MACE-MPA-0 (machine-learned potential) run on NiMo (space group R-3m) finished: cell volume per atom = 13.4 A^3/atom
DFT (PBE) run on MoWTe4, 2D sheet finished: reciprocal of the direction-averaged inverse hole effective mass = 0.542 mₑ
DFT (LDA) run on Ge2Si4C (space group Cm) finished: lattice parameter along the a axis = 12.13 Å, unit cell dimension b = 3.631 Å, c lattice constant = 10.91 Å, crystal density = 3.743 g/cm3, average nearest-neighbor distance = 2.110 Å, β (conventional cell) = 95.45 °
DFT (PBE) run on ZnSiP2 (space group Ama2) finished: ΔE relative to the I-42d configuration = 66.76 meV/atom
PW91 run on rock-salt SnTe, at a pressure of 0.5 GPa finished: theoretical bandgap energy = 0.00 eV; vs expt.: SnTe (rock salt, Fm-3m) at ambient pressure: band gap = 0.18 eV
DFT (LDA) run on BiSeCl (space group Pnma) finished: conduction-band effective mass = 0.29 mₑ
revPBE run on V4MgO8 (space group F-43m) finished: net magnetization = 0.44 μ_B/atom
DFT (r2SCAN) run on Zn3BeS4 (space group R3m) finished: cell volume per atom = 18.3 A^3/atom
DFT (r2SCAN) run on marcasite-type RuP2 (space group Pnnm), -1.5% (100) biaxial strain finished: theoretical smallest valence-to-conduction band gap at the same k-point = 1.141 eV
DFT (PBEsol) run on Pb6SeTe5 (space group C2/m) finished: theoretical smallest valence-to-conduction band gap at the same k-point = 0.687 eV
DFT (PBEsol) run on Ca2SiO4 (space group P6_3mc) finished: energy relative to the Pnma phase = 237.2 meV/atom
PBEsol+U run on VTiO4 (space group Cm), +1.2% (010) biaxial strain finished: net magnetization = 0.17 μ_B/atom
PET-OMat-S (machine-learned potential) run on V2WCN2 (space group Amm2), +3% biaxial strain in the (001) plane finished: total energy per atom referenced to zero strain = 38.40 meV/atom, average in-plane normal stress (+ tensile, − compressive) = 21.09 GPa
DFT (PBE) run on Cu3Au-type Pt3Ni (remark: not the ground state; doubtful) finished: net magnetization = 0.34 μ_B/atom
PBE+D3(BJ) run on Ti3WS3Se5 (space group Pm), +0.75% (001) biaxial strain finished: theoretical bandgap energy = 0.00 eV
PET-OMat-S (machine-learned potential) run on La6AlSb (space group P4/mmm) finished: bulk elastic modulus = 41 GPa
DFT (r2SCAN) run on CSi2O6 (space group C2) finished: reciprocal of the direction-averaged inverse hole effective mass = 2.774 mₑ
HSE06@PBE run on SnGeSi4O12 (space group C2), +1% (001) biaxial strain finished: theoretical smallest valence-to-conduction band gap at the same k-point = 5.529 eV
PET-MAD-S 1.6 (machine-learned potential) run on Ni2PdPtSi4 (space group Pm) finished: cell volume per atom = 13.4 A^3/atom
PET-OMAD-S+D3(BJ) (machine-learned potential) run on TiZrSrBaO6 (space group Pmm2), uniaxial strain ε = -1.6% along [001] finished: cell volume per atom = 12.9 A^3/atom
HSEsol run on Ni3CoO4 (space group Cmmm) finished: maximum site-projected spin moment = 2.630 μ_B
DFT (PBEsol) run on AlN finished: theoretical smallest valence-to-conduction band gap at the same k-point = 4.094 eV; vs expt.: band gap = 6.2 eV (2H, 300 K)
DFT (PBEsol) run on PtTe (space group Fm-3m) finished: density of states N(E) averaged over approximately E_F ± 0.2 eV = 0.527 states/eV per atom, mean Fermi velocity ⟨v_F⟩ = 11.33 10⁵ m/s, energy relative to the R-3m phase = 158.0 meV/atom
DFT (LDA) run on B2 PdAl (space group Pm-3m) finished: elastic stiffness coefficient c44 = 92.41 GPa, Poisson's ratio from the Hill-averaged bulk and shear moduli = 0.359, longitudinal wave speed c_L in a polycrystal = 5.682 km s⁻¹, isotropic aggregate V_S = 2.663 km s⁻¹, Debye temperature from elastic wave velocities = 372.6 K
HSE06@PBE run on SnZrPb2O6 (space group Pmm2) finished: theoretical bandgap energy = 3.41 eV
MACE-MPA-0 (machine-learned potential) run on AlGa2P2Sb (space group P3m1) finished: lowest zone-center optical phonon frequency (negative if imaginary) = 51.85 1/cm
DFT (PBEsol) run on B2 SiRu finished: crystal density = 8.656 g/cm3, average nearest-neighbor distance = 2.525 Å, lattice parameter along the a axis = 2.915 Å, average of the 8 shortest interatomic distances from the Si site = 2.525 Å; vs expt.: density = 8.5 g/cm³ (β, B2), a = 2.9 Å (α, CsCl type)
PET-OMat-S (machine-learned potential) run on Zn4SSe2Te (space group P3m1) finished: formation energy per atom = -0.64 eV per atom
DFT (LDA) run on Sn3Zr2Se10 (space group C2/m), +1% (100) biaxial strain (remark: doubtful) finished: density of states N(E) averaged over approximately E_F ± 0.4 eV = 0.266 states/eV per atom
rev-vdW-DF2 run on β-SnS, uniaxial strain ε = +1.2% along [001] finished: reciprocal of the direction-averaged inverse hole effective mass = 0.130 mₑ, total energy per atom referenced to zero strain = 0.653 meV/atom, axial stress under uniaxial loading (tensile positive) = 0.767 GPa; vs expt.: unstrained SnS (orthorhombic, Pnma): hole mass = 0.95 m_e (density-of-states)
rev-vdW-DF2 run on 1T-HfSe2 (space group P-3m1) finished: cell volume per atom = 25.3 A^3/atom
DFT (LDA) run on B2 ZrCu, uniaxial strain ε = +1% along [110] finished: cell volume per atom = 16.1 A^3/atom